Task: estimate the PBE+D3(BJ) result for Sb2S3 (R-3m).
Answer: theoretical lowest direct bandgap 0.231 eV
Measurements on Sb2S3 (Pnma) find a smallest direct gap of 1.72 eV (single crystal, optical absorption).

Q: What does DFT (r2SCAN) give for Ca2Cr2O5 (Pbam, no. 55) ((001) biaxial strain, ε = +1%) (remark: not the ground state)?
A: The maximum local spin moment is 2.297 Bohr magnetons, the energy relative to the unstrained structure is 1.491 meV/atom and the mean in-plane normal stress in the tension-positive convention is 1.954 GPa.

Q: What does DFT (PBE) give for ordered NiSi0.75Ge0.25 (Pm, no. 6) ((001)-plane biaxial strain: -2.25%, cell clamped out of plane)?
A: The average DOS within approximately ±0.2 eV of the Fermi level is 0.297 states/eV per atom, the energy relative to the unstrained structure is 16.06 meV/atom and the mean in-plane normal stress in the tension-positive convention is -9.547 GPa.

Task: estimate the DFT (PBE) result for a sheet of ReWS3Se.
Answer: theoretical E_gap 0.00 eV

Task: estimate the optB88-vdW result for C54 TiSi2 (under uniaxial strain of +1.5% in the [100] direction).
Answer: atomic volume 14.6 A^3/atom
Measurements on unstrained TiSi2 (Fddd) find a volume of 14.14 Å³/atom (diffraction).

Task: estimate the PET-OMat-S (machine-learned potential) result for wurtzite GaSb (using the AlSb cell parameters).
Answer: G_VRH 27.17 GPa, modulus of elasticity (Hill average) 66.96 GPa, single-crystal elastic constant C11 80.52 GPa, single-crystal elastic constant C12 26.85 GPa, single-crystal elastic constant C13 17.45 GPa and single-crystal elastic constant C33 90.64 GPa
Experimentally, unstrained GaSb (F-43m) has a shear modulus of 34 GPa (polycrystal, 298 K). Experimentally, unstrained GaSb (cubic, F-43m) has a Young's modulus of 76 GPa (298 K).

Q: What does PET-OMat-S (machine-learned potential) give for Pb2SnS2Te (Immm, no. 71) ((001) biaxial strain, ε = -1.5%)?
A: The atomic volume is 28.4 A^3/atom.

Task: estimate the optB86b-vdW result for AgWO3 (Pm-3m, no. 221) (remark: without LO-TO splitting).
Answer: maximum zone-center phonon frequency (no LO-TO splitting) 637 cm⁻¹